L12 Ni3Fe, -1.2% biaxial strain in the (001) plane / r2SCAN+SOC / magnetization M 1.31 μB per atom; vs experiment: unstrained Ni3Fe (Pm-3m): saturation moment per atom = 1.183 μB (magnetic induction)